{"formula": "LaNiRhSn2", "sg": "P4/nmm", "xc": "r²SCAN", "mean atomic volume [Å^3/atom]": 20.9}
{"formula": "Cr2B", "sg": "I4/mcm", "case": "at 1.5 GPa", "xc": "HSE", "mean atomic volume [Å^3/atom]": 9.0, "measured": "Cr2B (I4/mcm) at ambient pressure: volume 9.67 Å³/atom (diffraction)"}
{"formula": "RbLi2YCl6", "sg": "R-3", "xc": "WC", "remark": "doubtful: it includes the strain energy of another functional's geometry", "formation energy per atom [eV per atom]": -2.13}
{"formula": "ordered In0.6Ga0.4Sb", "sg": "I-4m2", "case": "shear strain of +3% between the [110] and [001] directions", "xc": "r²SCAN", "calculated electronic band gap [eV]": 0.00}